Simulation summary

crystal & space group & method & formation enthalpy [eV/atom] & observed \\
\hline
orthorhombic LaMgSb$_{2}$ & Pbcm & optB86b-vdW & -0.78 & - \\
orthorhombic CaO$_{3}$Sn & Pnma & HSE06 hybrid DFT & -2.30 & - \\
monoclinic NiP$_{4}$Si$_{5}$ & P2$_{1}$ & r2SCAN meta-GGA & -0.22 & - \\
Ga2SnTe4 & I422 & r2SCAN+rVV10 & -0.30 & - \\
tetragonal AuBr & P4/nmm & r2SCAN meta-GGA & 0.09 & AuBr (phase not stated): formation enthalpy = -14 kJ/mol (298 K) \\
TmMgAgSb2 & P3m1 & r2SCAN+rVV10 & -0.66 & - \\
Ta9B8 & I-4m2 & r2SCAN meta-GGA & -0.82 & - \\
CdSiP2 & Pca21 & HSEsol & -0.26 & CdSiP2 (I-42d): formation enthalpy = -108.8 kJ/mol \\
Au4Be3 & I4/mmm & r2SCAN meta-GGA & -0.11 & - \\
orthorhombic SV & Cmcm & r2SCAN+rVV10 & -1.27 & SV (phase not stated): formation enthalpy = -188 kJ/mol (298 K) \\
rhombohedral Br$_{4}$CdHg & R$\bar{3}$m & r2SCAN+rVV10 & -0.79 & - \\
HfTiO4 & P212121 & r2SCAN meta-GGA & -3.52 & HfTiO4 (orthorhombic alpha-PbO2 type, disordered, Pbcn): formation enthalpy = -2034 kJ/mol (powder, 298 K, oxide-melt solution calorimetry with tabulated oxide enthalpies) \\